Simulation summary

We ran DFT-r2SCAN on Ta4C3P in R-3m and found that its energy of formation is -0.69 eV/atom. We ran DFT-r2SCAN on In9GdCa2 in I4/mmm and found that its net moment is 0.60 μB/atom. When Al4CoCdO8 in F-43m is calculated with PET-OMat-S (machine-learned potential) (remark: without LO-TO splitting), the top optical phonon is 797 cm-1. We ran DFT-r2SCAN on WBi2O6 in C2/m (uniaxial [010] strain of -3%) and found that its longest distance from W to its first shell of neighbours is 2.235 Å and its mean transverse strain is 1.204 %. When TaCoNi2Al4 in P4/mmm is calculated with DFT-HSE06, the net moment is 0.18 μB/atom. We ran DFT-HSE06 on ULi2F8 in I4/mmm and found that its volume is 12.6 Å³/atom. We ran DFT-HSE06 on Mn3Co3Ni2 in Immm (remark: doubtful: the cell isn't fully relaxed) and found that its calculated band gap is 0.00 eV. When BiHgBaNa in F-43m is calculated with LMBJ, the hole mass (harmonic mean over directions) is 0.779 m_e. We ran DFT-PBEsol on Hf3ZrPd4Ge4 in Pm (+1% biaxial strain in the (001) plane) and found that its volume is 16.7 Å³/atom. When Ag2BaAs2 in I4/mmm (at 2 GPa) is calculated with DFT (LDA), the volume is 21.5 Å³/atom. In experiments on Ag2BaAs2 (I4/mmm) at ambient pressure, the volume is 23.02 Å³/atom (295 K, diffraction). We ran BLYP on VMoPt8 in P4/m (remark: doubtful: it includes the strain energy of another functional's geometry) and found that its energy of formation is -0.24 eV/atom. We ran SOGGA on In6CuCoPd8 in I4/mmm and found that its calculated band gap is 0.00 eV. When C6H14O5 in C2 is calculated with mBEEF (remark: doubtful), the hole mass (harmonic mean over directions) is 2.551 m_e. When GdCsTe2 in P63/mmc is calculated with DFT-HSE06 (remark: doubtful: it includes the strain energy of another functional's geometry), the energy of formation is -1.58 eV/atom. We ran DFT-r2SCAN on In4Pd2Sc3 in P-6 and found that its bulk modulus is 93 GPa. We ran DFT-r2SCAN on SnAgRhTi in F-43m and found that its energy of formation is -0.34 eV/atom. When Co2Pt5Zr in I4/mmm (ferromagnetic (110) planes stacked antiferromagnetically) is calculated with HSE12s (remark: doubtful: it includes the strain energy of another functional's geometry), the energy relative to the ferromagnetic start is 12.60 meV per Co atom. We ran r²SCAN+D3(BJ) on Al2Ga4As3P3 in P3m1 and found that its calculated smallest direct gap is 1.673 eV. When VRb2Cl2Br4 in I4/mmm (parallel spins) is calculated with DFT-HSE06, the net moment is 0.11 μB/atom. We ran DFT-HSE06 on SnPb2Mg2Se5 in I4/mmm (at 2 GPa) and found that its calculated smallest direct gap is 0.492 eV. When TlMg7 in P-6m2 is calculated with MACE-MPA-0 (machine-learned potential), the energy of formation is -0.01 eV/atom. We ran SevenNet-0 (machine-learned potential) on Ti6Co4Si3Ge3 in Amm2 and found that its volume is 14.1 Å³/atom. When BiSn4As2 in P1 is calculated with DFT-PBEsol, the density of states within about 0.4 eV of the Fermi level is 0.291 states/eV per atom. When Mg3Pd2Y in P6/mmm is calculated with DFT-HSE06, the lowest optical phonon at the zone centre (negative if imaginary) is 77.47 cm⁻¹.